First-principles data

* Si$_{2}$CGe in Cm: revPBE+D3(BJ) computed band gap 0.0 eV
* Al$_{2}$O$_{3}$ in R-3, (0001) in-plane biaxial strain of +1.6%: rigid-ion Morse (force field) V/N 9 Å³/atom; vs measured: unstrained Al2O3 (R-3c): volume 8.49 Å³/atom (298 K, diffraction)
* BiSeI in Pnma: HSE06@PBE computed band gap 2.2 eV; vs measured: optical gap 1.28 eV (optical absorption)
* PdMn in C2/m, P = 6 GPa: SCAN magnetization M 0.0 μB/atom
* NbTaO$_{5}$ in Cmcm, P = 2 GPa: DFT (PBE) longest Ta bond length in the first coordination shell 1.949 Å, ΔV/V -1.898 %
* SnSi3 in P3m1: PET-MAD-S 1.6 (machine-learned potential) (remark: without LO-TO splitting) maximum zone-center phonon frequency (no LO-TO splitting) 484 1/cm
* Ta$_{4}$CN in P-3: DFT (PBE) (remark: doubtful: it includes the strain energy of another functional's geometry) energy relative to the ordered P312 structure -7.730 meV atom⁻¹
* VAgCs$_{2}$O$_{4}$ in Cmc2$_{1}$: PBE+U magnetization M 0.0 μB/atom
* Gd$_{3}$K$_{2}$CsF$_{12}$ in Cm: PBE+U maximum site-projected spin moment 6.840 μB
* ordered Sn$_{0.125}$Si$_{0.875}$ in Amm2, (001) biaxial strain, ε$_{∥}$ = +2%, ε$_{⊥}$ = 0: GFN1-xTB (tight binding) lowest Γ-point phonon frequency excluding acoustic modes (imaginary reported as negative) 55.12 1/cm
* ZrTe2 in P-3m1: r2SCAN+rVV10 V/N 31 Å³/atom
* ordered CdSe$_{0.5}$Te$_{0.5}$ in P-6m2, P = 6 GPa: DFT (PBEsol) V/N 23 Å³/atom